Computed values

compound, space group, system, theory, remark, result, measured
TlYS2, R-3m, -, a fit to the RPA's screening (on r2SCAN's bands), -, screening parameter μ 1.24 Å⁻¹, -
InZr4N3, P63/mmc, -, r²SCAN, -, volume 14.7 A^3/atom, -
Au4SiO4, P42/n, -, HSE06, -, calculated energy band gap 1.77 eV, -
MgIrO4, Cmmm, -, r²SCAN, -, TDDFT reflectance at 58.4 nm 13.1 %; TDDFT reflectance at 30.4 nm 1.2 %; TD-DFT optical penetration depth δ_p at λ = 58.4 nm 6.6 nm; TD-DFT optical penetration depth δ_p at λ = 30.4 nm 14.6 nm, -
Ca2AsI (0001) surface, R-3m, -, r2SCAN+rVV10, may be polar, surface energy γ 0.93 J m⁻², -
Nd3AlO6, Cmc21, -, r²SCAN, -, modulus of rigidity 58.9 GPa; modulus of elasticity 155 GPa, -
Pr2PdSi3, P6/mmm, -, "r2SCAN, with independent particles", -, film k at 248 nm 2.19; index of refraction of the film at 248 nm 1.95, -
BaRu2O6 (2-1-12) surface, P-31m, -, r²SCAN, -, surface energy γ 0.80 J m⁻², -
CaMnSi, P4/nmm, -, r²SCAN, -, volume 20.7 A^3/atom, volume = 20.81 Å³/atom (diffraction)
Nb3C (210) surface, Pmmn, -, r²SCAN, -, surface energy γ 2.69 J m⁻², -
CuIn2PSe2, I-4m2, temperature: 300, "Boltzmann equation in PET-MAD, on a structure that the potential relaxed and DFT didn't", -, "MLIP-BTE fraction of phonon thermal conductivity arising from intermode tunneling at 300 K 0.88 %; proportion of heat-carrying phonon scattering due to 4-phonon interactions at 300 K (Peierls-Boltzmann equation, machine-learning force field) 22.0 %; phonon mean free path at 50% cumulative lattice thermal conductivity at 300 K (BTE, machine-learning potential) 330.4 nm; MLIP lattice thermal conductivity in the a direction at 300 K from the phonon BTE 10.20 W/mK; MLIP-BTE κ_l ∥ b at 300 K 10.20 W/mK; lattice thermal conductivity along [001] at 300 K obtained by solving the BTE with MLIP force constants 7.93 W/mK", -
In2GeSe, I-42d, -, Boltzmann equation in r2SCAN, -, "relative coherence contribution to the lattice thermal conductivity at 300 K (BTE, r2SCAN) 1.88 %; lattice thermal conductivity anisotropy ratio κ_max/κ_min at 300 K (BTE, r2SCAN) 1.03; worst-direction phonon thermal conductivity k_ph at 300 K (Boltzmann transport, r2SCAN) 5.99 W/mK; mean relative spectral width of the phonon modes at 300 K from Boltzmann transport theory at the r²SCAN level 1.45 %; average κ_L (r2SCAN, 300 K) 6.11 W/mK", -